[r²SCAN] MoCu (P4/mmm): in-plane ρ0 × λ (⊥ c) = 4.877 10⁻¹⁶ Ω m², out-of-plane (c-axis) ρλ product = 12.04 10⁻¹⁶ Ω m²
[PET-MAD-S 1.6 (machine-learned potential)] gallium indium phosphide (GaIn2P3) (No. 119): mean atomic volume = 23.8 A^3/atom
[MACE-MPA-0 (machine-learned potential)] VSc intermetallic (No. 221) (remark: not the ground state): mean atomic volume = 19.5 A^3/atom
[r²SCAN] hexagonal close-packed lanthanum, P = 4 GPa: N(E) within ~0.2 eV of EF = 1.589 states/eV per atom, average Fermi velocity = 3.841 10⁵ m/s, direction-averaged ωp = 5.636 eV, unscreened plasma energy in the basal plane = 5.362 eV, intraband plasma frequency ωp (E ∥ c) = 6.147 eV, ⟨ρλ⟩ (orientational average) = 8.306 10⁻¹⁶ Ω m²
[GGA-PBEsol] hafnium nickel tin germanide (Hf2Ni2SnGe) (No. 115): crystal density = 10.69 g/cm3, average nearest-neighbor distance ⟨dNN⟩ = 2.551 Å, average distance from Sn to its 4 nearest neighbors = 2.593 Å, average distance from Ge to its 4 nearest neighbors = 2.529 Å
[GGA-PBEsol] strontium magnesium oxide (SrMgO2) (No. 123): polycrystalline shear modulus in the Voigt-Reuss-Hill approximation = 73.64 GPa, modulus of elasticity (Hill average) = 181.2 GPa, maximum zone-centre phonon frequency ω_max of the modelled cell = 477.0 cm^-1, Poisson's ratio (Hill) = 0.230, longitudinal wave speed cL in a polycrystal = 6.968 km s⁻¹, transverse acoustic velocity vT in polycrystalline form = 4.125 km s⁻¹
[SCAN] cubic rhenium trioxide: average Fermi velocity = 8.892 10⁵ m/s, direction-averaged ωp = 5.865 eV, ⟨ρλ⟩ (orientational average) = 13.00 10⁻¹⁶ Ω m² [lab value: plasma energy = 5.5 eV (by Drude analysis of optical data, on a bulk sample)]
[PET-OMAD-S (machine-learned potential)] ZrNi2Si2 (I4/mmm) (remark: without LO-TO splitting): highest Γ-point phonon frequency = 492 cm^-1
[PBEsol on HSE06 bands+SOC] antifluorite potassium telluride, P = 4.5 GPa: spherically averaged electron mobility μn (300 K) = 117.6 cm²/(V s)
[GW (G0W0 from PBE)] zinc-blende ZnS (F-43m), +0.5% uniaxial strain along [111]: calculated direct gap Eg,dir = 3.341 eV [lab value: unstrained ZnS (zincblende, F-43m): band gap = 3.7 eV (300 K)]
[LDA] body-centered cubic barium, P = 4.5 GPa: average Fermi velocity = 5.331 10⁵ m/s, direction-averaged ωp = 4.769 eV, ⟨ρλ⟩ (orientational average) = 13.69 10⁻¹⁶ Ω m²
[GGA-PBEsol] L12 scandium trialuminide (No. 221) (remark: doubtful): average Fermi velocity = 7.532 10⁵ m/s
[SevenNet-0 (machine-learned potential)] B2 SbIn: mean atomic volume = 27.2 A^3/atom [lab value: SbIn (F-43m): volume = 34.12 Å³/atom (diffraction)]
[PET-MAD-S 1.6 (machine-learned potential)] lithium (No. 229), (001) biaxial strain, ε∥ = -4.5%, ε⊥ = 0: strain energy Es = 7.258 meV/atom, average in-plane stress (tensile positive) = -1.334 GPa
[PET-OMAD-S (machine-learned potential)] cesium palladium carbide (Cs2PdC2) (No. 164): mean atomic volume = 28.2 A^3/atom [lab value: volume = 29.02 Å³/atom (diffraction)]
[MEAM (force field)] fcc silver, P = 4.5 GPa: mean atomic volume = 16.3 A^3/atom [lab value: Ag (Fm-3m) at ambient pressure: volume = 17.05 Å³/atom (293 K, diffraction)]
[MACE-MPA-0 (machine-learned potential)] Zn2SSe (No. 156), -0.5% equibiaxial strain in (0001): mean atomic volume = 21.8 A^3/atom
[r²SCAN] hexagonal close-packed titanium, (0001) biaxial strain, ε∥ = +3%, ε⊥ = 0: N(E) within ~0.2 eV of EF = 0.957 states/eV per atom, average Fermi velocity = 3.075 10⁵ m/s, direction-averaged ωp = 3.838 eV, unscreened plasma energy in the basal plane = 3.853 eV, intraband plasma frequency ωp (E ∥ c) = 3.806 eV, ⟨ρλ⟩ (orientational average) = 12.12 10⁻¹⁶ Ω m² [lab value: unstrained Ti (P63/mmc): plasma energy = 2.52 eV (Drude fit by eye to infrared optical constants)]
[GGA-PBEsol] zinc-blende aluminum phosphide, under uniaxial strain of -1% in the [111] direction: mean atomic volume = 20.4 A^3/atom
[r²SCAN] sodium mercury oxide (Na2HgO2) (No. 139), -4.5% equibiaxial strain in (001): electron band mass = 0.58 mₑ
[GGA-PBE] ScAlGaN3 (P3m1) (remark: doubtful: it includes the strain energy of another functional's geometry): heat of formation = -0.99 eV/atom
[PET-OMat-S (machine-learned potential)] Ca3GeAs (Pm-3m): min. optical phonon freq. at Γ (imag. as negative) = -39.84 cm^-1
[GGA-PBEsol] TiIrAl2 intermetallic (No. 119): elastic stiffness constant C13 = 142.4 GPa, elastic stiffness constant C33 = 238.4 GPa, elastic stiffness constant C44 = 86.69 GPa, direction-averaged ωp = 4.312 eV, unscreened plasma energy in the basal plane = 3.090 eV, intraband plasma frequency ωp (E ∥ c) = 6.056 eV
[GGA-PBEsol] c-silicon: polycrystalline shear modulus in the Voigt-Reuss-Hill approximation = 61.62 GPa, modulus of elasticity (Hill average) = 151.6 GPa, elastic stiffness constant C11 = 156.4 GPa, elastic stiffness constant C12 = 62.39 GPa, elastic stiffness constant C44 = 73.83 GPa, Poisson's ratio (Hill) = 0.230 [lab value: shear modulus = 66.6 GPa (isotropic aggregate from single-crystal data), Young's modulus = 160 GPa (roughly), C11 = 167.5 GPa (diamond), C12 = 63.9 GPa (diamond, single crystal, pure), C44 = 79.62 GPa (single crystal, 300 K), Poisson's ratio = 0.279]